First-principles data

Within optB88-vdW, C (Fd-3m) (remark: without LO-TO splitting) is found to have an ω_max(Γ) of 1288 1/cm. When C (Fd-3m) is measured, the highest zone-centre phonon is 1332 cm⁻¹ (diamond, single crystal, Raman).
Sc3CrO6 (R-3) was studied in PET-OMat, harmonic, on a structure that the potential relaxed and DFT didn't (remark: without LO-TO splitting), where its ω_max(Γ) equals 665 1/cm.
Within HSEsol, 3R-CuInO2 (remark: without LO-TO splitting) is found to have an ω_max(Γ) of 697 1/cm. As measured, CuInO2 (R-3m) has a highest zone-centre phonon of 678 cm⁻¹ (3-layer polytype, powder, Raman).
KPb2Cl5 (P21/c) was studied in r2SCAN (remark: it relaxed far from the starting structure; without LO-TO splitting), where its ω_max(Γ) equals 215 1/cm.
Within HSE06, calomel (HgCl) (remark: without LO-TO splitting) is found to have an ω_max(Γ) of 287 1/cm. Experiment gives it a highest zone-centre phonon of 270 cm⁻¹ (A1g symmetric Hg-Cl stretch, Raman).
scheelite-type PbMoO4 was studied in optB86b-vdW (remark: without LO-TO splitting), where its ω_max(Γ) equals 857 1/cm. Experiment gives PbMoO4 (I41/a) a highest zone-centre phonon of 866 cm⁻¹ (powder, Raman).
Within BEEF-vdW, m-LaVO4 (remark: without LO-TO splitting) is found to have an ω_max(Γ) of 856 1/cm. As measured, LaVO4 (P21/c) has a highest zone-centre phonon of 882 cm⁻¹ (single crystal, polarized Raman).
Within rVV10, cubic CrN (remark: without LO-TO splitting) is found to have an ω_max(Γ) of 521 1/cm. Experimentally, CrN (Fm-3m) has a highest zone-centre phonon of 403 cm⁻¹ (film, 300 K, far-infrared ellipsometry).